Simulation summary

formula & symmetry & theory & static dielectric constant ε$_0$ & lab value \\
\hline
NaAlSiO$_4$ & No. 33 & r²SCAN+rVV10 & 4.9 & NaAlSiO4 (nepheline, P63): static permittivity 6.82 (natural mineral) \\
perovskite KMgF$_3$ & - & r²SCAN+rVV10 & 5.9 & static permittivity 5.39 (single crystal, infrared reflectivity at room temperature) \\
CsNaHfF$_6$ & No. 62 & r²SCAN+rVV10 & 6.1 & - \\
LuPaO$_4$ & No. 166 & r2SCAN & 21.5 & - \\